DFT results

crystal  symmetry  case  method  remark  result  experimental value
wurtzite indium(III) phosphide  -  biaxial ε_∥ = -3%, (11-20) plane  GW (G0W0@PBE)  -  theoretical energy gap 1.4 eV  InP (P63mc): band gap 1.42 eV (nanostructure, 300 K, photoluminescence)
NaLiS2  P63/mmc  -3% biaxial strain in the (0001) plane  PBEsol  -  lattice strain perpendicular to the (0001) planes 1.599 %  -
NaCuS  P4/nmm  +2% biaxial strain in the (001) plane  LDA  -  volume per atom 16 A^3/atom  -
TiNbMo2  C2/m, no. 12  -  LDA  -  DOS near E_F (about ±0.2 eV) 1.088 states/eV per atom; average v_F 4.595 10⁵ m/s  -
Ge2ZrTiO8  P2  -0.75% biaxial strain in the (001) plane  PBE  -  elastic strain energy 1.041 meV atom⁻¹; mean biaxial stress (tension positive) -1.682 GPa  -
In4PAs3  Pmm2, no. 25  biaxial ε_∥ = +2.4%, (001) plane  PET-OMat-S (machine-learned potential)  without LO-TO splitting  highest phonon wavenumber at q = 0 (without LO–TO splitting) 280 cm⁻¹  -
PbSi3Ge4  P3m1, no. 156  -  SevenNet-0 (machine-learned potential)  doubtful: it relaxed to a cell whose proportions differ from the given one's by over 8%; without LO-TO splitting  highest phonon wavenumber at q = 0 (without LO–TO splitting) 437 cm⁻¹  -
zirconium monosilicide (ZrSi)  Fm-3m, no. 225  with the lattice vectors of ZrAs  PW91  -  DOS near E_F (about ±0.2 eV) 0.260 states/eV per atom; average v_F 4.273 10⁵ m/s; G_H 43.96 GPa; aggregate Young's modulus Y (VRH) 114.7 GPa; elastic constant C11 227.2 GPa; elastic constant C12 32.69 GPa  -
HfSnO4  Cmmm  +2% uniaxial strain along [010]  PBEsol  -  maximum distance from O to its first-shell neighbors 2.117 Å; ⟨ε_⊥⟩ -0.210 %  -
L12-ordered Au3Cu  -  under uniaxial strain of +1% in the [001] direction  r²SCAN+D4  -  average v_F 8.937 10⁵ m/s; elastic strain energy 0.284 meV atom⁻¹; σ (uniaxial, tension positive) 0.664 GPa  -
PZT 50/50 (Pb2ZrTiO6)  P4mm, no. 99  under uniaxial strain of +1% in the [100] direction  PBE  -  c-axis lattice parameter 8.755 Å; mass density 7.599 g/cm³; average nearest-neighbor distance 2.073 Å; smallest first-neighbour distance of zirconium 1.955 Å; maximum distance from Zr to its first-shell neighbors 2.085 Å; ⟨ε_⊥⟩ -0.770 %  -
AgAuClBr  P3m1, no. 156  -  PBEsol  -  volume per atom 27 A^3/atom  -
Ga2SeS  P-6m2, no. 187  biaxial ε_∥ = -1.5%, (0001) plane  PBE+D3(BJ)  -  unit-cell edge length a 3.627 Å; c-axis lattice parameter 15.75 Å; mass density 4.637 g/cm³; average nearest-neighbor distance 2.394 Å; smallest first-neighbour distance of sulfur 2.352 Å; maximum distance from S to its first-shell neighbors 2.352 Å  -
fcc tantalum metal  -  -  PBE  -  volume per atom 19 A^3/atom  Ta (P-421m): volume 18.41 Å³/atom (diffraction)
TaTi3Zn2Si2  Cmcm, no. 63  -  PBE  doubtful: it includes the strain energy of another functional's geometry  relative energy E_rel (reference: Fmm2 ordering) -24.62 meV atom⁻¹  -
zincblende indium bismuthide  -  -  LDA  -  formation energy 0.0 eV atom⁻¹  -